## Sc6Zn7 [No. 166]
MACE-MPA-0 (machine-learned potential) results
volume: 18.3 Å³/atom

## WVS2Se2 [No. 187]
r²SCAN+D3(BJ) results
volume: 19.0 Å³/atom

## TiCuB [R3m]
PET-OMat-S (machine-learned potential) results
volume: 11.7 Å³/atom

## HfTiS4 [P-3m1]
PET-OMat-S+D3(BJ) (machine-learned potential) results
volume: 19.9 Å³/atom

## WNb [No. 67]
vdW-DF-cx results
volume: 16.6 Å³/atom

## CaAuBi [No. 186]
DFT (PBEsol) results
volume: 25.5 Å³/atom
experimental value: CaAuBi (F-43m): volume 26.80 Å³/atom (diffraction)

## Lu2ScNbO7 [No. 63]
DFT (r2SCAN) results
volume: 12.3 Å³/atom

## wolframite-type MgMoO4 [P2/c]
TPSS results
volume: 11.1 Å³/atom
experimental value: MgMoO4 (C2/m): volume 13.23 Å³/atom (293 K, diffraction)